[revTPSS] LaFeO3 (lanthanum ferrite) (space group R3m): volume = 12.1 Å³ per atom [experimental value: LaFeO3 (Pnma): volume 12.11 Å³/atom (diffraction)]
[SevenNet-l3i5 (machine-learned potential)] tetragonal BTO (space group P4mm), -2.4% uniaxial strain parallel to [110]: volume = 13.4 Å³ per atom [experimental value: unstrained BaTiO3 (P4mm): volume 12.86 Å³/atom (diffraction)]
[EAM (force field)] TiCu3Al8 (space group C222) (remark: doubtful: it relaxed to a cell whose proportions differ from the given one's by over 8%): volume = 16.8 Å³ per atom
[Tersoff (force field)] Ge5Si3 (space group Pmm2): volume = 21.6 Å³ per atom
[DFT (PBEsol)] ordered Ga0.5Al0.5P (space group P-4m2): volume = 20.3 Å³ per atom
[DFT (PBEsol)] Cd2Hg2STe3 (space group Pm), +2.4% biaxial strain in the (100) plane: volume = 32.4 Å³ per atom
[rVV10] Ta2Re2SeTe7 (space group P3m1): volume = 26.8 Å³ per atom
[Buckingham (force field)] rutile (titanium dioxide), under 12 GPa: volume = 9.7 Å³ per atom [experimental value: TiO2 (P42/mnm) at ambient pressure: volume 10.41 Å³/atom (diffraction)]
[DFT (PBE)] PbTiO3 (PTO) (space group Amm2), biaxial ε∥ = -0.75%, (001) plane: volume = 12.9 Å³ per atom [experimental value: unstrained PbTiO3 (P4mm): volume 12.67 Å³/atom (158 K, diffraction)]
[DFT (PBEsol)] Na2ClF (space group P4/mmm): volume = 18.0 Å³ per atom
[DFT (PBE)] KAlHf2O6 (space group Fm-3m): volume = 14.0 Å³ per atom
[DFT (LDA)] MgY4P4O (space group P-43m): volume = 20.4 Å³ per atom
[DFT (PBEsol)] NaScZr2O6 (space group Pmm2): volume = 13.8 Å³ per atom
[PBE+D3] ZnO (zinc oxide): volume = 12.2 Å³ per atom [experimental value: volume 11.90 Å³/atom (298 K, diffraction)]
[DFT (PBEsol)] 39R-SiC (space group R3m): volume = 10.4 Å³ per atom [experimental value: SiC (P3m1): volume 10.35 Å³/atom (diffraction)]
[PBE+D3(BJ)] WSeTe (space group P63mc): volume = 21.9 Å³ per atom